* Pt2NiAl3 (space group P-4m2): EAM (force field) volume 16 Å³/atom
* CuCN2 (space group R-3m), uniaxial strain ε = -3% along [0001]: TM volume 10 Å³/atom; vs experimental value: unstrained CuCN2 (Cmcm): volume = 10.86 Å³/atom (diffraction)
* B7N5P2 (space group I-4m2): PET-MAD-S 1.6 (machine-learned potential) volume 7 Å³/atom
* ordered Hg0.5Cd0.5S (space group R3m): PBEsol+D3(BJ) volume 24 Å³/atom
* Cd3Zn3SSe5 (space group Cm): Stillinger-Weber (force field) volume 25 Å³/atom
* ordered Mg0.5Cd0.25Zn0.25Te (space group Cm): vdW-DF-cx volume 33 Å³/atom
* ZrWS3Se (space group Pm), +3% uniaxial strain along [001]: r2SCAN+rVV10 volume 21 Å³/atom
* MnTiSb2 (space group P-3m1): PBEsol volume 20 Å³/atom
* Ag2ZnSiSSe3 (space group Cc): PET-OMAD-S (machine-learned potential) volume 23 Å³/atom
* NbWMn2 (space group Fm-3m): MACE-MPA-0 (machine-learned potential) volume 14 Å³/atom
* C4HN5 (space group P21/c), at 6 GPa: PET-OMAD-S+D3(BJ) (machine-learned potential) volume 10 Å³/atom; vs experimental value: C4HN5 (P21/c) at ambient pressure: volume = 12.52 Å³/atom (110 K, diffraction)
* NaCl: LDA volume 20 Å³/atom; vs experimental value: volume = 21.99 Å³/atom (293 K, diffraction)
* Cd4ZnSe3STe (space group C2), Imm2 order with 40% unlike pairs: Stillinger-Weber (force field) volume 27 Å³/atom
* Nb2Se3 (space group P21/m): PBEsol+D3(BJ)-ATM volume 19 Å³/atom; vs experimental value: volume = 20.02 Å³/atom (diffraction)
* Cd3Be2Te5 (space group R3m): SevenNet-l3i5 (machine-learned potential) volume 31 Å³/atom
* Nb4W2CoNi (space group R-3m), (0001) in-plane biaxial strain of +2%: PBEsol volume 16 Å³/atom
* ZnAl2O4 spinel, uniaxial strain ε = +1% along [110]: PBEsol volume 10 Å³/atom; vs experimental value: unstrained ZnAl2O4 (Fd-3m): volume = 9.44 Å³/atom (diffraction)
* AlBiSiS (space group P3m1): r2SCAN+D3(BJ) volume 26 Å³/atom
* Nb3MoAs6 (space group Cm), at 12 GPa: PET-OMAD-S (machine-learned potential) volume 17 Å³/atom
* Ti3Al (space group P63/mmc), (11-20) in-plane biaxial strain of +0.5%: PBEsol volume 16 Å³/atom; vs experimental value: unstrained Ti3Al (P63/mmc): volume = 16.72 Å³/atom (300 K, diffraction)
* 211 MAX phase V2AlC, (11-20) in-plane biaxial strain of -0.8%: vdW-DF2 volume 12 Å³/atom
* CdHg3Mg4S2Se6 (space group Cm), -2% uniaxial strain along [010]: r2SCAN volume 27 Å³/atom
* BaTiO3 (space group Amm2): rigid-ion Morse (force field) (remark: doubtful) volume 13 Å³/atom; vs experimental value: volume = 12.87 Å³/atom (diffraction)
* Ti5Au7 (space group C2/m): MACE-MPA-0 (machine-learned potential) volume 17 Å³/atom